DFT results

TiNi3 (Pmmn, #59); PBEsol; volume 11.4 Å³ per atom; vs experimental value: TiNi3 (P63/mmc): volume 11.67 Å³/atom (diffraction)
Co2WSi3 (P-4m2, #115), (001) plane strained biaxially by -0.8%; PET-OMat-S (machine-learned potential); volume 13.6 Å³ per atom
Sc4P2Se3 (C2/m, #12); SevenNet-0 (machine-learned potential); volume 22.9 Å³ per atom
PbSi7C3Ge5 (R3m, #160), at 12 gigapascals; r2SCAN; volume 16.3 Å³ per atom
Cd4ZnSTe4 (Cm, #8); Stillinger-Weber (force field); volume 30.8 Å³ per atom
TiTa5Ge3 (R3), -0.8% biaxial strain in the (0001) plane; HSE06; volume 17.7 Å³ per atom
Mg6CdAl (P4/mmm, #123); LAK; volume 21.2 Å³ per atom
ZrRuCoMg (F-43m, #216); r2SCAN; volume 15.3 Å³ per atom
YP5 (P21/m), +1% uniaxial strain along [100]; PBEsol; volume 19.7 Å³ per atom
In2PbMgCl6 (R-3, #148); PBEsol; volume 28.0 Å³ per atom
Ag2ScAlO4 (P2/m, #10); PBEsol; volume 12.2 Å³ per atom
rutile WO2 (P42/mnm), +0.5% biaxial strain in the (100) plane; OFR2; volume 11.1 Å³ per atom; vs experimental value: unstrained WO2 (P21/c): volume 11.09 Å³/atom (diffraction)